Calculated properties

According to HSE, Al2GeO5 (Cmcm) has an aa component of the lattice thermal conductivity tensor at room temperature (phonon Boltzmann equation, DFT-HSE06) of 10.06 W/(m K), a κ<sub>ph</sub>,b (300 K, HSE06 BTE) of 10.23 W/(m K), a lattice thermal conductivity along the c axis at room temperature (BTE, HSE06) of 9.73 W/(m K), a mean free path above which phonons carry half of the heat at room temperature (Boltzmann transport, HSE06) of 62.2 nm, a directionally averaged lattice thermal conductivity κ<sub>L</sub> of the isotopically pure crystal at room temperature from the HSE06 phonon BTE of 10.06 W/(m K) and a HSE06-BTE ratio of four-phonon to total scattering for heat-conducting modes at room temperature of 8.9 %.

According to r²SCAN, a (110)-oriented surface of orthorhombic LiAg<sub>3</sub>O<sub>4</sub> (Cmmm) has a surface energy σ of 0.7 J/m^2.

According to r²SCAN+rVV10, the (40-1) surface of Cu2ScTe3 (C2/m) has a surface energy σ of 0.4 J/m^2.

At the r²SCAN level, the (010) surface of AgCuVO4 (Pnma) shows an IP of 6.2 eV.

At the r²SCAN+rVV10 level, tetragonal Ba<sub>2</sub>MgAg<sub>3</sub>Bi<sub>4</sub> (P-4m2) shows a G of 21 GPa and a Young modulus of 55 GPa.

At the HSE06 with spin-orbit coupling where it matters, averaged at 300 K level, orthorhombic Sr<sub>2</sub>PrInTe<sub>5</sub> (Cmc2<sub>1</sub>) (carriers: both) (remark: without spin-orbit coupling) shows an average effective mass of holes with the HSE06 hybrid functional of 1.11 mₑ.

According to linear response in r²SCAN, rhombohedral Sn<sub>4</sub>As<sub>3</sub> (R-3m) has an EPC constant λ calculated with r2SCAN of 0.48.

According to r²SCAN+rVV10, orthorhombic Si<sub>2</sub>Te (Cmcm) (remark: without scattering by electrons) has a lattice thermal conductivity κ<sub>a</sub> at room temperature from r2SCAN BTE calculations of 25.46 W/(m K), a phonon thermal conductivity along b at room temperature from r²SCAN Boltzmann transport calculations of 1.30 W/(m K), a r2SCAN BTE lattice thermal conductivity along c at room temperature of 17.58 W/(m K), an isotope-pure κ<sub>ph</sub> at room temperature, averaged over directions (BTE, r2SCAN) of 16.04 W/(m K) and a largest eigenvalue of κ<sub>lat</sub> (r2SCAN, phonon BTE, T = 300 K) of 25.46 W/(m K).

According to r²SCAN, a (21-31)-oriented surface of rhombohedral V<sub>6</sub>Mo (R-3) has a surface energy σ of 2.7 J/m^2.

At the HSEsol level, orthorhombic Cs<sub>2</sub>P<sub>3</sub> (Fmmm) shows a mean atomic volume of 35 Å³/atom. In experiments on it, the volume is 35.29 Å³/atom (diffraction).

According to r²SCAN, a (11-20)-oriented surface of hexagonal Zr<sub>6</sub>CuPb<sub>2</sub> (P-62m) has a surface energy σ of 1.5 J/m^2.

At the r²SCAN level, monoclinic BaAuO<sub>2</sub> (C2/m) shows a mass per unit volume of 8.41 g/cm3, a signed distance to the hull of all other phases (positive above) of 53 meV atom⁻¹ and a crystal binding energy relative to isolated atoms of 4.39 eV atom⁻¹.

At the r²SCAN level, DyPd8P2 (C2/m, #12) shows a mass per unit volume of 10.24 g/cm3, a signed distance to the hull of all other phases (positive above) of 45 meV atom⁻¹ and an electronic density of states at the Fermi level N(E<sub>F</sub>) of 0.40 per eV per atom.

According to r²SCAN, for the best-conducting or the mean polarisation, C16 Zr<sub>2</sub>Ni (I4/mcm) has a lowest plasmon resonance energy (max-conductivity or avg. polarization) of 16.80 eV.

At the an optimally tuned hybrid (PBE-based) level, 3R-YCuO<sub>2</sub> shows a tuned short-range Fock exchange fraction α of 27.8 % and a WF spread Ω for the orbital used to tune the hybrid of 1.20 Å².

At the derived from AMSET without the carriers' screening of phonons (r²SCAN's bands fitted to HSE06's, with spin-orbit coupling), and from the phonons' Boltzmann equation (r²SCAN+rVV10) level, tetragonal MgHg<sub>2</sub>Cd<sub>2</sub>Te<sub>5</sub> (I-4m2) shows a peak n-type ZT at 600 K with the lattice thermal conductivity scaled from 300 K of 0.53.